{"compound": "Hf1 O1 S1 Ti1", "space_group": "R3m, #160", "method": "HSE06", "volume [Å³ per atom]": 13.1}
{"compound": "AgCd2GaTe4", "space_group": "I-42m", "system": "+0.5% biaxial strain in the (001) plane", "method": "r²SCAN", "energy relative to the unstrained cell [meV/atom]": 0.218, "mean in-plane stress, positive in tension [GPa]": 0.209}
{"compound": "Ba2SnGe", "space_group": "Amm2", "system": "+0.75% biaxial strain in the (001) plane", "method": "MACE-MPA-0 (machine-learned potential)", "lowest optical phonon at the zone centre (negative if imaginary) [cm⁻¹]": 58.67}
{"compound": "F6 In1 K1 Na1 Rb1", "space_group": "F4̄3m, #216", "method": "LDA+SOC", "bulk modulus [GPa]": 53}
{"compound": "In1 Sb1 Sn1", "space_group": "F4̄3m, #216", "method": "HISS+SOC", "density of states within about 0.2 eV of the Fermi level [states/eV per atom]": 0.550, "mean Fermi velocity [10⁵ m/s]": 10.64}
{"compound": "Al1 In1 S3", "space_group": "R32, #155", "method": "TASK", "hole mass (harmonic mean over directions) [m_e]": 0.715}
{"compound": "Al2 Co1 Ni1", "space_group": "P4/mmm, #123", "system": "in the CoNiZn₂ lattice", "method": "HSE06", "density of states within about 0.2 eV of the Fermi level [states/eV per atom]": 0.231, "mean Fermi velocity [10⁵ m/s]": 7.794}
{"compound": "Re4 Sc1 Ti1", "space_group": "F4̄3m, #216", "method": "MACE-MPA-0 (machine-learned potential)", "highest zone-centre vibration of the computed cell [cm⁻¹]": 264.7}
{"compound": "InSbO3", "space_group": "R3m", "method": "GGA-PBEsol", "hole mass (harmonic mean over directions) [m_e]": 1.892, "shear modulus (Hill average) [GPa]": 24.44, "Young's modulus (Hill average) [GPa]": 66.48, "elastic constant C11 [GPa]": 157.2, "elastic constant C12 [GPa]": 100.3}
{"compound": "Mg1 O6 Sr1 Ti2", "space_group": "Fm3̄m, #225", "method": "r²SCAN", "remark": "doubtful: the cell and its end members may not have kept one structure", "energy of mixing from SrTiO3 and MgTiO3 in the Pm-3m structure [meV/atom]": 8.157}
{"compound": "In1 S1", "space_group": "Pnnm, #58", "lab value": "volume 23.29 Å³/atom (diffraction)", "method": "r²SCAN", "volume [Å³ per atom]": 24.8}
{"compound": "Cd3 Cu1", "space_group": "Pmm2, #25", "system": "in the Ag₃Cu lattice", "method": "GGA-PBEsol", "remark": "doubtful", "mean Fermi velocity [10⁵ m/s]": 13.01}
{"compound": "Ge4 Pb1 S2 Sn1 Te4", "space_group": "Cm, #8", "system": "under biaxial strain of +3% in the (001) plane", "method": "HSE06", "theoretical band gap [eV]": 0.61}
{"compound": "F6 Rb2 Ti1", "space_group": "Fm3̄m, #225", "method": "r²SCAN", "remark": "doubtful: two programs disagree under PBEsol", "extinction coefficient at 193 nm": 1.637}
{"compound": "Ga1 Ta3", "space_group": "Pmmn, #59", "method": "GGA-PBEsol", "theoretical band gap [eV]": 0.00}
{"compound": "Al3 B2 Ga1 P6", "space_group": "P3m1, #156", "method": "r2SCAN0", "theoretical smallest direct gap [eV]": 2.505}